Computed values

Compound & Space group & System & Method & Remark & Result & measured \\
\hline
NaYS2 & R-3m & - & HSE06@PBE & - & calculated lowest direct band-gap energy E_dir 4.235 eV & - \\
NaCl & P6₃/mmc, hexagonal & started as P-62m & DFT-PBE & - & energy relative to the rock-salt phase 58.76 meV atom⁻¹ & - \\
L21 Co₂FeAl & - & - & DFT-PBEsol & doubtful & DOS within ~0.2 eV of E_F 0.279 states/eV per atom; spin polarization ratio near the Fermi energy 56.82 % & - \\
InGa3O6 & Cm & +1.5% uniaxial strain along [010] & SevenNet-0 (machine-learned potential) & - & energy relative to the unstrained structure 1.626 meV atom⁻¹; uniaxial stress (tension positive) 2.898 GPa & - \\
La₂GaBO₆ & Fm3̄m, cubic & - & MACE-MPA-0 (machine-learned potential) & - & average volume per atom 11 A^3/atom & - \\
IrMn & P4/mmm, tetragonal & +1.2% biaxial strain in the (001) plane & DFT-PBEsol & - & total magnetic moment per atom 0.0 μB/atom & - \\
VNb₂TaO₈ & P2/m, monoclinic & -0.5% biaxial strain in the (100) plane & DFT-PBEsol & - & DOS within ~0.4 eV of E_F 0.452 states/eV per atom; spin polarization ratio near the Fermi energy 32.78 %; maximum site-projected spin moment 1.717 μ_B; energy relative to the unstrained structure 0.364 meV atom⁻¹; mean in-plane normal stress in the tension-positive convention -1.093 GPa & - \\
TaNb3Se6 & Pm & - & DFT-PBE & - & average volume per atom 21 A^3/atom & - \\
stishovite (SiO2) & P42/mnm & - & DFT-PBEsol & - & average volume per atom 8 A^3/atom & volume = 7.77 Å³/atom (diffraction) \\
PbZrO2Se & P4/mmm & at 6 GPa & DFT-r2SCAN & - & direction-averaged hole mass m_h (harmonic mean) 0.174 mₑ & - \\
NbVN₂ & Pmm2, orthorhombic & -1.5% uniaxial strain along [100] & DFT-PBE & - & calculated band gap 0.0 eV & - \\
Li₄MnCo₃O₈ & R3̄m, rhombohedral & - & HSEsol & - & calculated band gap 0.0 eV & - \\
AlTaO₄ & P4̄m2, tetragonal & at 4 GPa & DFT-PBE & - & lattice parameter along the a axis 3.399 Å; lattice parameter c 5.137 Å; density ρ 7.610 g cm⁻³; mean nearest-neighbor separation 1.917 Å; minimum first-shell distance around O 1.917 Å; longest O–neighbour distance in the first coordination sphere 1.917 Å & AlTaO4 (alumotantite, Pbcn) at ambient pressure: density = 7.47 g/cm³ \\
V₂InC & P6₃/mmc, hexagonal & +3% biaxial strain in the (0001) plane & DFT-PBEsol & - & calculated band gap 0.0 eV & - \\
LaZnSbS & P4/nmm & - & DFT-PBE & - & DOS within ~0.2 eV of E_F 0.127 states/eV per atom & - \\
ordered Mg₀.₅Zn₀.₅SnO₂ & P4/nmm, tetragonal & - & rev-vdW-DF2 & - & calculated lowest direct band-gap energy E_dir 1.647 eV & - \\
In₅GaP₆ & P3m1, trigonal & -1.5% uniaxial strain along [0001] & GFN1-xTB (tight binding) & - & energy relative to the unstrained structure 1.789 meV atom⁻¹; uniaxial stress (tension positive) -1.422 GPa & - \\
Gd2Pd7P4 & Pmn21 & - & PBE+U & - & maximum site-projected spin moment 6.900 μ_B & - \\
Rb₂PbO₃ & Cmc2₁, orthorhombic & - & HSE06@PBE & - & calculated band gap 2.6 eV & - \\
ordered Cd₀.₅Hg₀.₅Se₀.₅Te₀.₅ & R3m, rhombohedral & -1% uniaxial strain along [0001] & PET-OMAD-S (machine-learned potential) & - & energy relative to the unstrained structure 0.511 meV atom⁻¹; uniaxial stress (tension positive) -0.527 GPa & - \\
ordered InSe₀.₅S₀.₅ & P6̄m2, hexagonal & - & PBE+D3(BJ) & - & calculated band gap 0.5 eV & - \\
ordered PbSe₀.₁₂₅Te₀.₈₇₅ & C2/m, monoclinic & -1.6% uniaxial strain along [010] & DFT (LDA) & - & direction-averaged hole mass m_h (harmonic mean) 0.072 mₑ; energy relative to the unstrained structure 1.466 meV atom⁻¹; uniaxial stress (tension positive) -0.933 GPa & - \\
Hf₂ZrSSe₅ & P3m1, trigonal & - & vdW-DF-C09 & - & average volume per atom 24 A^3/atom & - \\
In₂NP & P3m1, trigonal & - & DFT-r2SCAN & - & DOS within ~0.2 eV of E_F 0.101 states/eV per atom & - \\
ordered Mg₀.₅Cd₀.₅F₂ & Cmmm, orthorhombic & -0.5% biaxial strain in the (001) plane & DFT-PBEsol & - & lattice parameter along the a axis 6.928 Å; lattice parameter b 6.934 Å; lattice parameter c 3.256 Å; density ρ 4.516 g cm⁻³; mean nearest-neighbor separation 2.032 Å; minimum first-shell distance around Cd 2.218 Å & - \\
CuSbCl₄ & C2/m, monoclinic & - & DFT (LDA) & - & average volume per atom 22 A^3/atom & - \\
PtNi3Si4 & Pm & at 7.5 GPa & DFT-PBE & - & longest Pt–neighbour distance in the first coordination sphere 2.740 Å; ΔV/V -3.995 % & - \\
Au & Fm-3m & - & DFT-PBEsol & - & DOS within ~0.2 eV of E_F 0.284 states/eV per atom; mean carrier speed at the Fermi energy 13.35 10⁵ m/s; G_VRH 23.89 GPa; Hill-averaged Young's modulus 68.59 GPa; elastic tensor component C11 194.3 GPa; elastic tensor component C12 167.8 GPa & shear modulus = 28.5 GPa (polycrystal, hard-drawn), Young's modulus = 77 GPa (298 K, commercially pure), C11 = 186 GPa (fcc, single crystal, 298 K), C12 = 157 GPa (single crystal, 298 K, adiabatic) \\
smithsonite (ZnCO₃) & R3̄c, rhombohedral & -1.2% uniaxial strain along [0001] & AM05 & - & average volume per atom 9 A^3/atom & unstrained ZnCO3 (R-3c): volume = 9.39 Å³/atom (diffraction) \\
SrMg₂PAs & P4mm, tetragonal & - & PET-OMAD-S (machine-learned potential) & - & lowest Γ-point phonon frequency excluding acoustic modes (imaginary reported as negative) 82.61 cm-1 & - \\
InB₂N₂P & Cm, monoclinic & - & DFT (LDA) & - & calculated lowest direct band-gap energy E_dir 1.324 eV & - \\
ordered ZrS₀.₅SeTe₀.₅ & P3m1, trigonal & - & r2SCAN+D3(BJ) & - & average volume per atom 26 A^3/atom & - \\